First-principles data

We ran hybrid DFT (HSE06) on CsSrCO<sub>3</sub>F in P-6m2 and found that its computed direct gap E<sub>g</sub>,dir is 6.003 eV.
We ran HSE12s on a nanosheet of ordered GeSe<sub>0.5</sub>Te<sub>0.5</sub> (+1.5% uniaxial strain along the shortest lattice vector) and found that its computed direct gap E<sub>g</sub>,dir is 1.022 eV and its harmonic average of the effective mass of holes over crystal directions is 0.112 m_0.
When CsYS<sub>2</sub> in R-3m is calculated with hybrid DFT (HSE06), the computed direct gap E<sub>g</sub>,dir is 3.706 eV and the harmonic average of the effective mass of holes over crystal directions is 0.586 m_0.
We ran DFT (LDA) on orthorhombic tridymite (SiO<sub>2</sub>) in C222<sub>1</sub> (under uniaxial strain of -2% in the [100] direction) and found that its computed direct gap E<sub>g</sub>,dir is 5.468 eV. Experiment gives unstrained SiO2 (P42/mnm) an optical gap of 8.75 eV (single crystal, 290 K, optical absorption threshold).
When Lu<sub>2</sub>ScAuO<sub>6</sub> in P-1 is calculated with revPBE0, the computed direct gap E<sub>g</sub>,dir is 4.426 eV and the 50th-percentile optical transition energy is 10.38 eV.
We ran LC-ωPBE on Ge3Si3N8 in R3 (+3% uniaxial strain along [0001]) and found that its computed direct gap E<sub>g</sub>,dir is 10.36 eV.
When LaMoN<sub>3</sub> in P2<sub>1</sub>/m (+2% equibiaxial strain in (001), other strain components zero) is calculated with WC, the computed direct gap E<sub>g</sub>,dir is 1.239 eV.
We ran AK13 on NaCu<sub>2</sub>InTiSe<sub>4</sub> in P-42m (with the lattice vectors of Cu<sub>2</sub>AgInTiSe<sub>4</sub>) and found that its computed direct gap E<sub>g</sub>,dir is 1.843 eV.
When C2Br3N in Cmc21 (at 3 GPa) is calculated with HSE06+D3, the computed direct gap E<sub>g</sub>,dir is 3.893 eV and the harmonic average of the effective mass of holes over crystal directions is 1.210 m_0.
We ran GW (G0W0@r²SCAN) on ordered Mg<sub>0.8</sub>Zn<sub>0.2</sub>S in R3m (+1.5% axial strain along [11-20] at fixed cross-section) and found that its computed direct gap E<sub>g</sub>,dir is 4.366 eV.
We ran DFT (LDA) on C<sub>11</sub>H<sub>8</sub>BrN<sub>3</sub>O in P-1 (P = 3 GPa) and found that its computed direct gap E<sub>g</sub>,dir is 2.009 eV.
When YAu<sub>2</sub>Cu<sub>3</sub>O<sub>6</sub> in C2/m is calculated with hybrid DFT (HSE06), the computed direct gap E<sub>g</sub>,dir is 1.550 eV.
We ran DSH on alpha-UH2O4 (biaxially strained by +3% in the (100) plane) and found that its computed direct gap E<sub>g</sub>,dir is 6.221 eV.
We ran hybrid DFT (HSE06) on CdMgZn<sub>3</sub>O<sub>5</sub> in P1 (+2.4% axial strain along [010] at fixed cross-section) and found that its computed direct gap E<sub>g</sub>,dir is 2.375 eV, its E<sub>strain</sub> is 4.366 meV/atom and its axial stress under uniaxial loading (tensile positive) is 4.763 GPa.
When CH<sub>7</sub>P<sub>7</sub>O<sub>4</sub> in Pc is calculated with r²SCAN+D3(BJ), the computed direct gap E<sub>g</sub>,dir is 1.683 eV.
We ran HSE06+D3(BJ) on Te<sub>4</sub>As<sub>3</sub>PSe<sub>2</sub> in Cm and found that its computed direct gap E<sub>g</sub>,dir is 0.612 eV and its harmonic average of the effective mass of holes over crystal directions is 0.200 m_0.